First-principles data

triclinic Y₆HfTcSi₈O₂₈ (P1) was studied in r2SCAN meta-GGA, where its bulk modulus equals 114 GPa.
monoclinic Sc₄Se₃SCl₄ (P2/c) was studied in r²SCAN+D4, where its average volume per atom equals 24 Å³ per atom.
Within HSE06 hybrid DFT, orthorhombic Sc₂TiO₅ (Pnma) is found to have a calculated electronic band gap of 4.9 eV.
K4Hg3MoS8 (P2) was studied in r²SCAN+rVV10, where its magnetic moment equals 0.0 Bohr magnetons per atom.
the tetragonal ordered Mg₀.₇₅Cd₀.₂₅Te (001) surface (P4̄m2) was studied in r2SCAN meta-GGA, where its surface energy γ equals 0.4 J/m^2.
Within r2SCAN meta-GGA, NaMn7Ir6As (P4/nmm) is found to have an average volume per atom of 15 Å³ per atom.
trigonal Mn₃Co₁₂Ir₁₇B (P3m1) was studied in r2SCAN meta-GGA (remark: the magnetic order is undecided), where its magnetic moment equals 0.0 Bohr magnetons per atom.
Within r²SCAN+rVV10, against HSE06's band edges, the fluorine vacancy (V_{F}) in monoclinic Sn₃O₄F₄ (C2/c) is found to have a depth of the donor charge transition level from the CBM of 0.95 eV, an acceptor energy level E_A measured from the top of the valence band of 3.56 eV and an energy separation between the deepest defect level and the nearest band edge of 0.95 eV.
Within r2SCAN meta-GGA, Sr3SiO (Pnma) is found to have an average volume per atom of 26 Å³ per atom. In experiments on Sr3SiO (Pnma), the volume is 25.54 Å³/atom (diffraction).
Within r2SCAN meta-GGA, hexagonal Ba₃TiSnS₇ (P6₃) is found to have a magnetic moment of 0.0 Bohr magnetons per atom.
trigonal Mg₆Zr₂C (P3̄m1) was studied in r2SCAN meta-GGA, where its magnetic moment equals 0.0 Bohr magnetons per atom.
cubic AlSb (Pm3̄n) was studied in r²SCAN+rVV10, where its bulk modulus equals 43 GPa. Experimentally, AlSb (F-43m) has a bulk modulus of 59.2 GPa (298 K, adiabatic).
monoclinic Hf₅TaC₆ (C2/m) was studied in r2SCAN meta-GGA, where its bulk modulus equals 262 GPa.
Within r2SCAN meta-GGA, monoclinic La₂As₃S (P2₁/m) is found to have a magnetic moment of 0.0 Bohr magnetons per atom.
Within r²SCAN+rVV10, monoclinic Al₃SbP₂ (Cc) is found to have a formation enthalpy of -0.5 eV per atom.
the tetragonal ZnAl₂GeSb₄ (111) surface (P4̄2m) was studied in r²SCAN+rVV10, where its surface energy γ equals 0.8 J/m^2.